Ti2RhAl8 (P4/mmm) | SevenNet-0 (machine-learned potential) | compression modulus 106 GPa
Al2ZrN2 (C2/m, No. 12) | DFT-LDA | DOS within ~0.4 eV of EF 0.236 states/eV per atom
HfRhPtZn (I-4m2) | MACE-MPA-0 (machine-learned potential) | V/N 16 Å³/atom
Co2FeAl (Fm-3m, No. 225), uniaxial strain ∥ [001]: -2.4% | EAM (force field) | V/N 12 Å³/atom
Al6As5Sb (P3m1, No. 156), +1.5% biaxial strain parallel to (0001) | DFT (PBEsol) | calculated min. direct gap 0.677 eV
ZrWGe2Si2 (P4mm) | DFT (PBEsol) | elastic stiffness coefficient c33 304.1 GPa | elastic stiffness coefficient c44 164.2 GPa | Drude ħω_p (rms average over x, y and z) 4.624 eV | ħω_p,ab 5.098 eV | Drude plasma frequency for light polarized along c 3.487 eV | product of resistivity and electron mean free path, averaged over directions 15.83 10⁻¹⁶ Ω m²
Ca2Zn3Si (R-3m, No. 166) | DFT-LDA (remark: doubtful: it includes the strain energy of another functional's geometry) | formation energy -0.3 eV per atom
Zr3Sn (P63/mmc, No. 194) | PET-OMAD-S (machine-learned potential) | V/N 21 Å³/atom [experiment: Zr3Sn (Pm-3n): volume = 22.31 Å³/atom (diffraction)]
ordered KNa0.5Li0.5S0.5Se0.5 (Pmm2, No. 25) | WC (remark: without LO-TO splitting) | highest-frequency Γ mode without LO–TO splitting 302 cm-1
ordered In0.75Al0.25P0.25As0.75 (R3m, No. 160) | HISS | calculated min. direct gap 1.533 eV
Ba2SrSiO5 (I4/mcm, No. 140) | DFT (PBEsol) (remark: doubtful) | hole conductivity effective mass (directional harmonic mean) 1.109 mₑ
HfNbSi2C4 (P3m1) | WC | DOS within ~0.2 eV of EF 0.376 states/eV per atom